Computed values

Q: What does LAK give for pyrope garnet Mg3Al2Si3O12?
A: The calculated smallest direct band-gap energy E_g,dir is 6.34 eV.
When it is measured, the band gap is 8.7 eV (pyrope, 300 K, normal-incidence specular reflectance).

Task: estimate the DD-RSH-CAM with spin-orbit coupling result for Pb2VO2(SeO3)2Cl in No. 4 (r2SCAN-optimized structure).
Answer: calculated smallest direct band-gap energy E_g,dir 3.71 eV

Task: estimate the HISS result for CuCd(SeO3)2 in No. 14 (r2SCAN-optimized structure).
Answer: calculated smallest direct band-gap energy E_g,dir 4.95 eV

Task: estimate the PBE result for Na2MnGe2Se6 in No. 140.
Answer: calculated smallest direct band-gap energy E_g,dir 1.09 eV

Q: What does B3LYP give for dithallium dicadmium sulfate in No. 198?
A: The calculated smallest direct band-gap energy E_g,dir is 6.15 eV.

Task: estimate the HSE06, corrected for spin-orbit coupling result for Hg3AsS4Cl in P63mc.
Answer: calculated smallest direct band-gap energy E_g,dir 2.84 eV

Task: estimate the PBE+D3 result for dipotassium tetraborate in No. 2.
Answer: calculated smallest direct band-gap energy E_g,dir 5.04 eV

Task: estimate the HSEsol result for Sb2O3 in Fd-3m.
Answer: calculated smallest direct band-gap energy E_g,dir 4.34 eV
Experimentally, Sb2O3 (Pccn) has an optical gap of 3.32 eV (taking the transition as direct, at an unstated temperature, by diffuse reflectance, on a powder).

Task: estimate the B3LYP result for (NH4)6Sb4(SO4)3F12 in No. 143 (remark: it relaxed far from the starting structure).
Answer: calculated smallest direct band-gap energy E_g,dir 5.95 eV

Q: What does HSE06+D3 give for scheelite hafnium germanate?
A: The calculated smallest direct band-gap energy E_g,dir is 6.49 eV.

Q: What does PBE0 give for spherocobaltite (cobaltous carbonate)?
A: The calculated smallest direct band-gap energy E_g,dir is 5.54 eV.

Q: What does HSEsol give for Ga4SnSe7 in No. 7?
A: The calculated smallest direct band-gap energy E_g,dir is 2.68 eV.
In the lab, it shows a band gap of 2.55 eV.

Q: What does BLYP give for thiospinel manganese thiochromite?
A: The calculated smallest direct band-gap energy E_g,dir is 0.54 eV.

Q: What does PBEsol give for Ag2In2GeSe6 in No. 9?
A: The calculated smallest direct band-gap energy E_g,dir is 0.27 eV.
As measured, it has an optical gap of 1.59 eV (single crystal, 200 K).

Task: estimate the r²SCAN+D3 result for kyawthuite (bismuth antimonate).
Answer: calculated smallest direct band-gap energy E_g,dir 3.55 eV

Task: estimate the mTASK result for potassium enneahydridorhenate in No. 189 (r2SCAN-optimized structure).
Answer: calculated smallest direct band-gap energy E_g,dir 7.75 eV

Task: estimate the r²SCAN result for chalcopyrite cadmium tin diphosphide.
Answer: calculated smallest direct band-gap energy E_g,dir 0.78 eV
In the lab, CdSnP2 (I-42d) shows a band gap of 1.17 eV (chalcopyrite, direct, lowest interband transition A).

Q: What does HISS give for strontium chromate(VI) in No. 14 (r2SCAN-optimized structure)?
A: The calculated smallest direct band-gap energy E_g,dir is 4.92 eV.

Task: estimate the r²SCANh result for Tl2S in R3.
Answer: calculated smallest direct band-gap energy E_g,dir 1.75 eV
Experimentally, it has a band gap of 1.12 eV (anti-CdI2-type superstructure, optical absorption).

Q: What does PBE0 give for terbium(III) nitride in No. 225 (remark: 4f levels left out)?
A: The calculated smallest direct band-gap energy E_g,dir is 1.79 eV.

Q: What does PBE0 give for Na2Mg(CO3)2 in No. 148?
A: The calculated smallest direct band-gap energy E_g,dir is 7.50 eV.

Q: What does HSE06+D3 give for LiCu3TiS4 in No. 215?
A: The calculated smallest direct band-gap energy E_g,dir is 3.06 eV.

Q: What does HSEsol give for CsHoZnTe3 in Cmcm (remark: 4f levels left out)?
A: The calculated smallest direct band-gap energy E_g,dir is 2.02 eV.
In experiments on it, the band gap is 2.12 eV (approximate value).

Q: What does vdW-DF3-opt2 give for defect chalcopyrite cadmium gallium sulfide?
A: The calculated smallest direct band-gap energy E_g,dir is 2.05 eV.
Measurements on it find a smallest direct gap of 3.25 eV (thiogallate, 300 K, forbidden transition, optical).

Q: What does r²SCAN0 give for LiCa3OsO6 in No. 167?
A: The calculated smallest direct band-gap energy E_g,dir is 3.99 eV.

Q: What does r²SCANh give for Ba4Ge3S9Cl2 in P63?
A: The calculated smallest direct band-gap energy E_g,dir is 3.86 eV.
Measurements on it find a band gap of 2.91 eV (hexagonal).

Q: What does HSE06+D3 give for ZrTe3O8 in No. 206?
A: The calculated smallest direct band-gap energy E_g,dir is 5.13 eV.

Task: estimate the HSE06+D3 result for bismuthinite (bismuth sulphide) in No. 62.
Answer: calculated smallest direct band-gap energy E_g,dir 1.92 eV
When Bi2S3 (Pnma) is measured, the smallest direct gap is 1.7 eV (electrodeposited film).

Q: What does r²SCANh give for wolframite-type MnMoO4 in P2/c?
A: The calculated smallest direct band-gap energy E_g,dir is 2.34 eV.

Task: estimate the r²SCAN0 result for B-type samarium sesquioxide (remark: 4f levels left out).
Answer: calculated smallest direct band-gap energy E_g,dir 6.50 eV
Experimentally, Sm2O3 (B-form, C2/m) has an optical gap of 5.04 eV (film, 298 K, UV absorption edge).

Q: What does AM05 give for copper(II) metaarsenite in No. 135?
A: The calculated smallest direct band-gap energy E_g,dir is 0.87 eV.

Task: estimate the QSGW result for cadmium silicon diphosphide in No. 122 (r2SCAN-optimized structure).
Answer: calculated smallest direct band-gap energy E_g,dir 2.43 eV
Experiment gives CdSiP2 (I-42d) a smallest direct gap of 2.65 eV (chalcopyrite, 293 K, thermoreflectance).